At the r2SCAN+D4 level, C14H12F4I2N2 (P21/c) shows a hole eff. mass (directional harmonic avg.) of 3.471 m_0.

At the MACE-MPA-0 (machine-learned potential) level, monoclinic CaH4O2Br2 (C2/m) (remark: without LO-TO splitting) shows a highest optical phonon frequency at Γ of 3453 cm-1.

At the PBEsol level, trigonal Rh3Zn2Sb (P-3m1) (uniaxial strain ε = -2.4% along [11-20]) shows a D(E) averaged from about 0.2 eV below to about 0.2 eV above EF of 0.382 states/eV per atom.

At the PET-OMat-S (machine-learned potential) level, orthorhombic Cr2CoB2 (Immm) shows a lowest zone-center optical phonon frequency (negative if imaginary) of 213.9 cm-1.

According to HSE06, Ba7Y3O2 (Cmmm) has a D(E) averaged from about 0.4 eV below to about 0.4 eV above EF of 1.203 states/eV per atom.

According to rVV10, tetragonal C8H32N4O16P4 (I-4) (at p = 2 GPa) has a calculated smallest direct gap of 5.346 eV.

According to r2SCAN, GdMnRuGe2 (I-4m2) (+3% biaxial strain in the (001) plane) has a net magnetization of 0.87 μ_B/atom.

At the PET-OMAD-S (machine-learned potential) level, orthorhombic HgZn3Se3Te (Imm2) shows a lowest zone-center optical phonon frequency (negative if imaginary) of 26.17 cm-1.

At the WC level, CuAl2-type Cr2B shows a D(E) averaged from about 0.2 eV below to about 0.2 eV above EF of 0.881 states/eV per atom.

According to PBEsol, tetragonal Pt5PbP (P4/mmm) has a lowest zone-center optical phonon frequency (negative if imaginary) of 39.12 cm-1.

According to r2SCAN+rVV10, monoclinic PtPdV6Si4 (Pm) (fixed PtPdNi6Si4 cell) has a D(E) averaged from about 0.4 eV below to about 0.4 eV above EF of 0.567 states/eV per atom.

According to rVV10, tetragonal NbF4 (I4/mmm) ((001) plane strained biaxially by +2%) has a mean atomic volume of 13.9 A^3/atom.

At the LDA level, HBr (I4mm) shows a mean atomic volume of 19.5 A^3/atom. In the lab, HBr (Cmc21) shows a volume of 23.36 Å³/atom (diffraction).

At the PBEsol level, tetragonal In2SbAl2P5 (I-4m2) shows a mean atomic volume of 24.2 A^3/atom.

At the PBEsol level, Fe3PtNi4 (C2/m) shows a mean atomic volume of 11.4 A^3/atom.

According to rVV10, Na2OsCl6 (R-3) (-1% biaxial strain in the (0001) plane) (remark: doubtful) has a calculated band-gap energy of 0.00 eV.